First-principles data

## tricalcium tungstate (No. 148), +2% biaxial strain in the (0001) plane
DFT-r2SCAN results
volume: 14.3 Å³/atom
measured: unstrained Ca3WO6 (P21/c): volume 12.91 Å³/atom (diffraction)

## ordered CdS0.6Se0.4 (No. 160)
Stillinger-Weber (force field) results
volume: 25.9 Å³/atom

## Au4C3 (No. 166)
PBE+D3 results
volume: 14.6 Å³/atom

## TaVO5 (No. 107), at 16 GPa
DFT-PBE results
volume: 15.2 Å³/atom
measured: TaVO5 (Pnma) at ambient pressure: volume 16.19 Å³/atom (diffraction)

## GaAl2AsSb2 (No. 156), -0.75% biaxial strain in the (0001) plane
DFT (LDA) results
volume: 25.8 Å³/atom

## AlWCo6 (No. 187)
DFT-PBE results
volume: 11.6 Å³/atom

## MgZnSe2 (R3m), at 3 GPa
DFT-PBEsol results
volume: 23.1 Å³/atom

## antifluorite Rb2Se (Fm-3m), at 2 GPa
DFT-PBEsol results
volume: 37.9 Å³/atom
measured: Rb2Se (Fm-3m) at ambient pressure: volume 42.97 Å³/atom (diffraction)

## cuprous oxide (No. 224), +4.5% biaxial strain in the (001) plane
DFT-r2SCAN results
volume: 13.0 Å³/atom
measured: unstrained Cu2O (Pn-3m): volume 12.97 Å³/atom (diffraction)

## WMo7 (P2/m)
EAM (force field) results
volume: 15.7 Å³/atom

## ordered Si0.5Ge0.5 (No. 119)
DFT-PBEsol results
volume: 16.6 Å³/atom

## calcium fluoride (No. 136)
PBE+D4 results
volume: 16.5 Å³/atom
measured: CaF2 (Fm-3m): volume 13.59 Å³/atom (298 K, diffraction)

## La7Ni3 (No. 186)
DFT-PBE results
volume: 28.7 Å³/atom
measured: volume 28.83 Å³/atom (diffraction)

## In4NP2As (R3m)
GFN1-xTB (tight binding) results
volume: 24.4 Å³/atom

## copper dialuminide (No. 139)
DFT-PBE results
volume: 14.8 Å³/atom
measured: CuAl2 (I4/mcm): volume 14.96 Å³/atom (diffraction)

## KNbF3 (Pm-3m), at 12 GPa
DFT-PBE results
volume: 14.3 Å³/atom